Computed values

HgCaGe in P4/nmm, tetragonal was studied in hybrid DFT (HSE06) (remark: doubtful: it includes the strain energy of another functional's geometry), where its energy relative to the P63/mmc structure equals 78.60 meV/atom.

CdCr2C in R3m, rhombohedral (on the lattice of Cr2AlC) was studied in rMS-RPBEl, where its density of states within about 0.2 eV of the Fermi level equals 0.922 states/eV per atom and its mean Fermi velocity equals 2.338 10⁵ m/s.

Ca4MgCdP2As2 in Cm (+0.5% biaxial strain in the (001) plane) was studied in r2SCANh, where its calculated band gap equals 2.16 eV.

Within DFT-PBEsol, Sc2GeS4 in Fd-3m (on the lattice of Sc2GeSe4) is found to have a shear modulus (Hill average) of 11.44 GPa, a Young's modulus (Hill average) of 31.14 GPa, an elastic constant C11 of 60.85 GPa, an elastic constant C12 of 25.74 GPa and an elastic constant C44 of 8.53 GPa.

Within DFT-PBEsol, plutonium monoantimonide in Fm-3m, cubic (+1.5% biaxial strain in the (001) plane) is found to have a volume of 29.7 Å³/atom. In the lab, unstrained PuSb (Fm-3m) shows a volume of 30.15 Å³/atom (diffraction).

Within DFT (r2SCAN), Sc2SiSe in R-3m is found to have a density of states within about 0.2 eV of the Fermi level of 0.182 states/eV per atom and a mean Fermi velocity of 5.528 10⁵ m/s.

YPt2Sn in P63/mmc (+3% uniaxial strain along [1-100], other dimensions held) was studied in DFT-PBEsol, where its density of states within about 0.2 eV of the Fermi level equals 0.460 states/eV per atom, its energy relative to the unstrained cell equals 12.05 meV/atom and its uniaxial stress, positive in tension equals 6.274 GPa.

Within PET-OMat-S (machine-learned potential), WYN3 in R3c, rhombohedral is found to have a volume of 12.4 Å³/atom.

InSb3STe5 in Cm was studied in r2SCAN+rVV10, where its lattice constant a equals 20.39 Å, its lattice constant b equals 4.193 Å, its lattice constant c equals 7.357 Å, its density equals 6.111 g/cm³, its mean distance to the nearest neighbour equals 2.861 Å and its β of the conventional cell equals 96.25 °.

Within MACE-MPA-0 (machine-learned potential), AgAlSnTe4 in I-4 is found to have a volume of 34.7 Å³/atom.

Sn5STe4 in R-3m, rhombohedral (at 6 GPa) was studied in DFT (r2SCAN), where its lattice constant a equals 4.288 Å, its lattice constant c equals 51.96 Å, its density equals 6.840 g/cm³, its mean distance to the nearest neighbour equals 3.002 Å, its shortest distance from S to its first shell of neighbours equals 2.852 Å and its longest distance from S to its first shell of neighbours equals 2.852 Å.

V2TaSi6 in C222, orthorhombic (at 5 GPa) was studied in DFT-PBEsol, where its density of states within about 0.2 eV of the Fermi level equals 0.485 states/eV per atom.

Within PBEsol+DMFT, GaMn5 in Cmmm, orthorhombic (-0.5% biaxial strain in the (001) plane) is found to have a largest lasting moment of a d shell in the paramagnet of 2.731 μB and a largest instantaneous moment of a d shell of 3.090 μB.

Within GAM, NbGaPb4O8 in Cmmm, orthorhombic (at 2 GPa) is found to have a hole mass (harmonic mean over directions) of 0.468 m_e.

NiZn2Cu3Na3O6 in P31m, trigonal was studied in DFT (r2SCAN), where its spin polarisation near the Fermi level equals -40.53 % and its largest spin moment on one atom equals 1.477 μB.

Within MACE-MPA-0 (machine-learned potential), Mn4N in Pm-3m (+0.8% uniaxial strain along [111]) is found to have an energy relative to the unstrained cell of 0.484 meV/atom and a uniaxial stress, positive in tension of 1.858 GPa.

Within hybrid DFT (HSE06), NiPd2CoFe4 in I4/mmm, tetragonal (+2.4% biaxial strain in the (001) plane, other dimensions held) is found to have a calculated band gap of 0.00 eV.

Within v2-sregTM, Sn2AuPt9 in P4/mmm, tetragonal (+2% biaxial strain in the (001) plane) is found to have a density of states within about 0.4 eV of the Fermi level of 0.809 states/eV per atom.

Within DFT (r2SCAN), iron mononitride in I4/mmm, tetragonal is found to have a density of states within about 0.4 eV of the Fermi level of 0.779 states/eV per atom and a largest spin moment on one atom of 3.261 μB.

Within DFT-PBEsol, Be2Cd3STe4 in Cm, monoclinic is found to have a formation energy of -0.40 eV/atom.

Within DFT-PBEsol, Ag3V in Pm-3m, cubic is found to have a formation energy of 0.35 eV/atom.

Within PET-MAD-S 1.6 (machine-learned potential), PbPt6Ta in Amm2, orthorhombic (-0.5% biaxial strain in the (100) plane) is found to have an energy relative to the unstrained cell of 0.642 meV/atom and a mean in-plane stress, positive in tension of -1.232 GPa.

LaCuV2O7Cl in P4/mmm (on the lattice of LaCuTa2O7Cl) was studied in DFT (r2SCAN), where its mean distance to the nearest neighbour equals 2.014 Å and its mean distance from the V site to its 6 nearest neighbours equals 1.961 Å.

Within LAK, Mn2BaN3 in Cmcm, orthorhombic is found to have a calculated band gap of 0.00 eV.

Within SevenNet-l3i5 (machine-learned potential), ZrSeS in P-4m2, tetragonal is found to have a formation energy of -1.41 eV/atom.

Within MACE-MPA-0 (machine-learned potential), AlInPt6 in P4/mmm, tetragonal is found to have a volume of 15.9 Å³/atom.

InScY6N8 in P2/m, monoclinic was studied in vdW-DF-cx, where its calculated smallest direct gap equals 0.434 eV.

Within r2SCAN+D3(BJ), Te2Se in R3m, rhombohedral (at 1.5 GPa) is found to have a calculated smallest direct gap of 0.747 eV.

barium hexafluoroiridate(IV) in R-3m, rhombohedral (+3% uniaxial strain along [11-20], other dimensions held) was studied in DFT-PBEsol, where its magnetic moment equals 0.12 μB/atom.

Within DFT (r2SCAN), AlIrZr in P-62m, hexagonal is found to have a density of states within about 0.2 eV of the Fermi level of 0.510 states/eV per atom.

AgZr2Hf in P4/mmm, tetragonal (+2% biaxial strain in the (110) plane) was studied in HSE12, where its calculated band gap equals 0.00 eV.

Within DFT-PBEsol, TaPtCoZn in F-43m (remark: not the ground state) is found to have a density of states within about 0.2 eV of the Fermi level of 0.775 states/eV per atom, a mean Fermi velocity of 2.527 10⁵ m/s, a spin polarisation near the Fermi level of -19.92 %, an elastic constant C11 of 177.4 GPa, an elastic constant C12 of 240.8 GPa and an elastic constant C44 of 104.0 GPa.